Computed values

Within HSE06, cubic tin(IV) sulfide (Fd-3m) (at 1 GPa) is found to have a volume of 23 Å³ per atom.

rhombohedral Ga3InNi4 (R-3m) was studied in vdW-DF-cx (remark: doubtful: it includes the strain energy of another functional's geometry), where its formation energy equals -0.3 eV per atom.

Cd4Hg3Se3Te4 (R3m) was studied in r²SCAN, where its calculated band gap equals 0.0 eV.

Within r²SCAN, ScIn2AlN4 (I4/mmm) is found to have a volume of 11 Å³ per atom.

Within r²SCAN, tetragonal Ge4Pd3Sr2Zn (P-4m2) (-0.5% uniaxial strain parallel to [001]) is found to have a mean transverse strain of 0.197 %.

trigonal LiNaS2Zn (P3m1) (+1.5% isotropic strain within the (0001) plane) was studied in HSE06, where its lattice constant a equals 4.017 Å, its lattice constant c equals 6.740 Å, its density equals 2.811 g/cm³, its mean distance to the nearest neighbour equals 2.461 Å, its shortest distance from S to its first shell of neighbours equals 2.314 Å and its longest distance from S to its first shell of neighbours equals 2.555 Å. In the lab, unstrained LiNaS2Zn (P-3m1) shows a density of 2.885 g/cm³ (calculated from X-ray cell).

CuAu-ordered copper indium disulfide (P-4m2) was studied in r²SCAN, where its volume equals 21 Å³ per atom. Experiment gives CuInS2 (I-42d) a volume of 21.20 Å³/atom (diffraction).

rhombohedral Ag2Al4Cu (R3m) (-3% (0001) biaxial strain, out-of-plane dimension fixed) was studied in r²SCAN (remark: doubtful), where its density of states within about 0.2 eV of the Fermi level equals 0.257 states/eV per atom.

Within PBEsol+DMFT, LaTiO3 (Imma) (on the lattice of LaGaO3) is found to have a largest lasting moment of a d shell in the paramagnet of 0.328 μB, a largest instantaneous moment of a d shell of 1.345 μB and a mass enhancement of the quasiparticles of 1.562.

trigonal Sb4Se7Si (P-3m1) was studied in r2SCAN+rVV10, where its bulk modulus equals 38 GPa.

rhombohedral dimanganese trioxide (R-3) was studied in PBEsol, where its lattice constant a equals 4.783 Å, its lattice constant c equals 13.60 Å, its density equals 5.840 g/cm³ and its mean distance to the nearest neighbour equals 1.903 Å. When Mn2O3 (bixbyite, Ia-3) is measured, the density is 5.02 g/cm³ (mineral, cubic form stabilised by trace Fe).

Within PET-MAD-S 1.6 (machine-learned potential), monoclinic AlAuCdTe3 (Cm) is found to have a formation energy of -0.4 eV per atom.